Computed values

Lu2NbO7Sc (space group Cm); PBEsol; energy of formation -3.3 eV per atom
CdMg4S4Te (space group I4/m); SevenNet-l3i5 (machine-learned potential); energy of formation -1.1 eV per atom
CdCs2Se3SnTe (space group Cmm2); r2SCAN+D3(BJ)-ATM (remark: doubtful: it includes the strain energy of another functional's geometry); energy of formation -1.0 eV per atom
LaNbS4 (space group I41/a); r2SCAN; energy of formation -1.6 eV per atom
Al3Fe5 (space group Cmmm); PBEsol; energy of formation -0.3 eV per atom
Co4Ru3Sn2 (space group P-3m1); HSE06 (remark: not the ground state; doubtful: this method may have relaxed the cell to another structure than the given one); energy of formation 0.0 eV per atom
Ge3Pu (space group P4/mmm); r2SCAN; energy of formation -0.4 eV per atom
Hg3Mg2Te5 (space group R-3m); PET-OMAD-S (machine-learned potential); energy of formation -0.3 eV per atom
Pd3SSe4Zr (space group P3m1); r2SCAN (remark: doubtful: it includes the strain energy of another functional's geometry); energy of formation -0.6 eV per atom
Br3Cl2GeIK2 (space group Cm); r2SCAN (remark: doubtful: it includes the strain energy of another functional's geometry); energy of formation -1.4 eV per atom
Ga2O7Ti2 (space group C2/m); LDA (remark: doubtful: it includes the strain energy of another functional's geometry); energy of formation -2.8 eV per atom
Al2Ir2MnPdTi2 (space group P-4m2); MACE-MPA-0 (machine-learned potential); energy of formation -0.8 eV per atom
Au2La3Sn4 (space group C2/m); PBEsol; energy of formation -0.8 eV per atom
F4OW (space group C2/c); rVV10; energy of formation -2.7 eV per atom [measured: F4OW (C2/m): formation enthalpy = -1414.5 kJ/mol (298 K)]
SrMgAg2In2 (space group P-3m1); PBEsol; energy of formation -0.3 eV per atom
AgCr2Ni (space group P4/mmm); r2SCAN; energy of formation 0.3 eV per atom
OPdS2Sr (space group Cmcm); HSE06 (remark: doubtful: it includes the strain energy of another functional's geometry); energy of formation -1.0 eV per atom
Br3Zn (space group C2); LDA (remark: doubtful: it includes the strain energy of another functional's geometry); energy of formation -0.9 eV per atom
C7H3F2N (space group P21/m); r2SCAN+rVV10+SOC; energy of formation -0.3 eV per atom
Al2BGa2P5 (space group R3m), ordering with R3m symmetry, 14% of pairs unlike; PBEsol; energy of formation -0.3 eV per atom
Al4Mo3 (space group I4/mmm); HSE06; energy of formation -0.2 eV per atom
CoRuSi2Ti2 (space group R3m); SevenNet-0 (machine-learned potential) (remark: doubtful: it relaxed to a cell whose proportions differ from the given one's by over 8%); energy of formation -0.6 eV per atom
Sr3Y4O9 (space group R3); HSE06; energy of formation -3.4 eV per atom
Pt3S2Se2Te2 (space group P3m1); r2SCAN+D3(BJ); energy of formation -0.4 eV per atom
CsCl-type AlCo; PBEsol; energy of formation -0.6 eV per atom [measured: formation enthalpy = -108 kJ/mol (give or take 0.03, by calorimetry, though another measurement gave -0.694 eV)]
AgAs2AuCa2 (space group Amm2); PBEsol; energy of formation -0.8 eV per atom
AsCl3Zn3 (space group Pm); PET-OMAD-S (machine-learned potential); energy of formation -0.8 eV per atom
HfMoSi2C4 (space group P3m1); mBEEF; energy of formation 0.1 eV per atom
Al4ZrNbO10 (space group Amm2); r2SCAN; energy of formation -3.2 eV per atom
Co10Pd5Rh (space group C222); PBEsol; energy of formation 0.1 eV per atom
BaO4Pd3 (space group Cmmm); r2SCAN; energy of formation -1.1 eV per atom
B2N2SSc8Se3 (space group C2/m); r2SCAN; energy of formation -1.6 eV per atom